Calculations on Mn3 O6 Te1 (#148) (biaxial ε_∥ = +2%, (0001) plane) with PBE (remark: not the ground state) yield a mean atomic volume of 12.7 Å³ per atom. In the lab, unstrained Mn3 O6 Te1 (R-3) shows a volume of 12.11 Å³/atom (293 K, diffraction).
Calculations on Mo3Si5C8 (P3m1) with LDA yield a mean atomic volume of 11.0 Å³ per atom.